Within vdW-DF-cx, δ-Sb2Te (+0.75% isotropic strain within the (10-10) plane) is found to have a volume of 31.9 Å³/atom. Zr2VSe3Te3 [P3m1] was studied in rVV10, where its elastic stiffness coefficient c13 equals 15.76 GPa, its elastic stiffness coefficient c33 equals 41.76 GPa, its elastic stiffness coefficient c44 equals 13.51 GPa, its largest on-site spin moment equals 1.396 μ_B and its Voigt-Reuss-Hill Poisson ratio ν_VRH equals 0.264. Within GGA-PBEsol, MnCuGa [P6_3/mmc] is found to have a volume of 12.7 Å³/atom. In2Ga2AlAs5 [I-4m2] (+0.8% isotropic strain within the (001) plane) was studied in r2SCANh+SOC, where its theoretical lowest direct bandgap equals 1.116 eV, its strain energy equals 1.034 meV per atom and its mean in-plane stress σ∥ (positive = tensile) equals 0.829 GPa. Within HSE, CoCu7 [Fm-3m] (remark: not the ground state) is found to have a theoretical energy gap of 0.00 eV. Sc6TaNbO2 [Fm-3m] was studied in HSE12s, where its volume equals 17.4 Å³/atom. La2NiGa3 [Pmm2] was studied in PET-OMat-S (machine-learned potential), where its volume equals 22.6 Å³/atom. CoIrF6 [R-3] (pressure: 3 GPa) was studied in vdW-DF-cx, where its DOS within ~0.2 eV of EF equals 0.857 states/eV per atom, its spin polarization ratio near the Fermi energy equals -60.71 % and its largest on-site spin moment equals 2.775 μ_B. Within SevenNet-0 (machine-learned potential), Sc2BiO2 [I4/mmm] (using the Y2BiO2 cell parameters) is found to have a wavenumber of the lowest-lying optical phonon at the Brillouin zone centre (negative if imaginary) of -26.53 1/cm. Within HSE, AgCd2InS4 [I-42m] (-4.5% isotropic strain within the (001) plane) is found to have a theoretical lowest direct bandgap of 1.724 eV, a strain energy of 16.93 meV per atom and a mean in-plane stress σ∥ (positive = tensile) of -2.467 GPa. Mg3CdO4 [Imm2] was studied in HSE, where its theoretical energy gap equals 3.33 eV. LaYInZn [F-43m] was studied in MS2, where its ΔHf equals -0.44 eV atom⁻¹. Within HSE, Mg6HfO8 [Fm-3m] is found to have an elastic stiffness coefficient c44 of 124.2 GPa, a Voigt-Reuss-Hill Poisson ratio ν_VRH of 0.213, a vL (polycrystal) of 7.476 km s⁻¹, a S-wave velocity of the polycrystalline material of 4.512 km s⁻¹ and an elastic Debye temperature θD of 678.9 K. Mg2SnSiN4 [I-4] was studied in LDA, where its theoretical lowest direct bandgap equals 2.901 eV. BaBi2O4 [C2/m] (pressure: 3 GPa) was studied in HSE06+D3(BJ), where its volume equals 17.0 Å³/atom. Within HSE, TiPdAuIn [F-43m] (using the TiPdCuIn cell parameters) is found to have a DOS within ~0.2 eV of EF of 0.384 states/eV per atom and an average Fermi velocity of 5.953 10⁵ m/s. Sr2Li2SSeF2 [P4mm] was studied in GGA-PBEsol, where its wavenumber of the lowest-lying optical phonon at the Brillouin zone centre (negative if imaginary) equals 88.72 1/cm, its one-third of the trace of the high-frequency dielectric tensor equals 4.030, its directionally averaged long-wavelength refractive index equals 2.007 and its optical birefringence (extraordinary minus ordinary) equals -0.116. Within HISS, CoRuPd4Al6 [I4/mmm] (remark: doubtful: the cell and its end members may not have kept one structure) is found to have a ΔH_mix relative to CoPd2Al3 (P4/mmm) and RuPd2Al3 (P4/mmm) of 54.22 meV per atom. Within HSE, NaPd2 [Fd-3m] (remark: without LO-TO splitting) is found to have a highest phonon wavenumber at q = 0 (without LO–TO splitting) of 269 1/cm. Within HSE, Al2B3N4P [Imm2] (remark: doubtful) is found to have a hole conductivity effective mass (directional harmonic mean) of 0.425 m₀. SnGeSi [P-1] was studied in LDA, where its DOS within ~0.4 eV of EF equals 0.072 states/eV per atom. Within RS-DDH, MgBe2S3 [Cc] is found to have a theoretical energy gap of 4.53 eV. Ca3AlO [Pm-3m] (+0.5% [110] uniaxial strain) was studied in r²SCAN, where its DOS within ~0.2 eV of EF equals 0.636 states/eV per atom. Sn3MnO [Pm-3m] was studied in r²SCAN, where its volume equals 21.0 Å³/atom. Within rev-vdW-DF2, CrB-type NbB [Cmcm] is found to have a DOS within ~0.2 eV of EF of 0.241 states/eV per atom and an average Fermi velocity of 5.942 10⁵ m/s. CdZn3SeTe3 [R3m] was studied in r²SCAN, where its ΔHf equals -0.60 eV atom⁻¹. Within vdW-DF3-opt2, AgSc2AsSe2 [I-4m2] (+3% uniaxial strain along [100]) is found to have a strain energy of 1.679 meV per atom and a uniaxial stress (tension positive) of 0.629 GPa. LiGaS2 [I-42d] was studied in HSE, where its theoretical energy gap equals 4.20 eV. In the lab, LiGaS2 (orthorhombic Pna21) shows a band gap of 4.15 eV (single crystal, optical absorption). Ba2GaSbO6 [Fm-3m] was studied in r²SCAN (remark: doubtful), where its one-third of the trace of the high-frequency dielectric tensor equals 4.555 and its directionally averaged long-wavelength refractive index equals 2.134. Within HSE, SrAuSn2Si [I4mm] is found to have a DOS within ~0.2 eV of EF of 0.215 states/eV per atom. Sr2OIBr [Ima2] was studied in r²SCAN, where its static dielectric constant κ equals 10.7. Within MACE-MPA-0 (machine-learned potential), Hf2Au3Rh [P4mm] is found to have an incompressibility of 177 GPa.